First-principles data

We ran r2SCAN on Ga8AuSb (C222) and found that its energy of formation is 0.0 eV per atom.
We ran PBE+D3(BJ) on ordered GaP0.5As0.5 (P3m1) (remark: without LO-TO splitting) and found that its top optical phonon is 359 cm⁻¹.
When ordered Ge0.5Si0.5O2 (Pc) (+1% uniaxial strain along [010]) is calculated with PBEsol, the hole mass (harmonic mean over directions) is 2.629 m_e, the energy relative to the unstrained cell is 0.142 meV/atom and the uniaxial stress, positive in tension is 0.401 GPa.
When NiCuSe2 (P3m1) (-2% biaxial strain in the (0001) plane) is calculated with r2SCAN, the lattice constant a is 3.730 Å, the lattice constant c is 17.82 Å, the density is 6.498 g/cm³, the mean distance to the nearest neighbour is 2.319 Å, the shortest distance from Ni to its first shell of neighbours is 2.293 Å and the longest distance from Ni to its first shell of neighbours is 2.585 Å.
We ran PBEsol on PbZnMg10 (P-62m) and found that its volume is 22 Å³ per atom.
We ran MEAM (force field) on PtCu5 (Cmmm) (+1% uniaxial strain along [001]) and found that its energy relative to the unstrained cell is 0.275 meV/atom and its uniaxial stress, positive in tension is 0.727 GPa.
We ran MACE-MPA-0 (machine-learned potential) on aluminium nitride (AlN) (+1.5% shear strain between [0001] and [1-100]) and found that its energy relative to the unstrained cell is 0.757 meV/atom and its shear stress is 1.522 GPa.
When WSSe (P-3m1) is calculated with rev-vdW-DF2, the bulk modulus is 55 GPa.
We ran GLLB-SC on ordered Hf0.25Zr0.75O2 (P-4m2) (+2.4% uniaxial strain along [110]) (remark: doubtful) and found that its hole mass (harmonic mean over directions) is 1.672 m_e.
We ran GLLB-SC on rhombohedral barium metatitanate and found that its mean electron mass is 1.20 electron masses. Experimentally, BaTiO3 (P4mm) has an electron mass of 6.5 m_e.
We ran PBEsol on magnesium gallium oxide (MgGa2O4) (Fd-3m) (on the lattice of CdGa2O4) and found that its calculated smallest direct gap is 2.543 eV.
When PbGeCl4 (R-3m) is calculated with PBE, the volume is 27 Å³ per atom.
We ran PBEsol on In2GaP2Sb (P3m1) and found that its volume is 26 Å³ per atom.
When trigonal tellurium (P3121) is calculated with LAK (remark: doubtful: it relaxed to a cell whose proportions differ from the given one's by over 8%), the shear modulus (Hill average) is 6.90 GPa, the Young's modulus (Hill average) is 17.75 GPa, the elastic constant C11 is 16.03 GPa, the elastic constant C12 is 7.13 GPa and the elastic constant C13 is 12.83 GPa. In the lab, it shows a shear modulus of 16 GPa (trigonal), a Young's modulus of 41 GPa, a C11 of 32.6 GPa (at room temperature, on a single crystal), a C12 of 8.45 GPa (single crystal) and a C13 of 24.9 GPa (single crystal).
We ran PBEsol on a sheet of As2Te3 (+1.5% uniaxial strain along a shortest lattice vector) and found that its lowest optical phonon at the zone centre (negative if imaginary) is 37.59 cm⁻¹.
We ran SCAN on NiPt3Si4 (Pm) (remark: doubtful: it includes the strain energy of another functional's geometry) and found that its energy of formation is -0.7 eV per atom.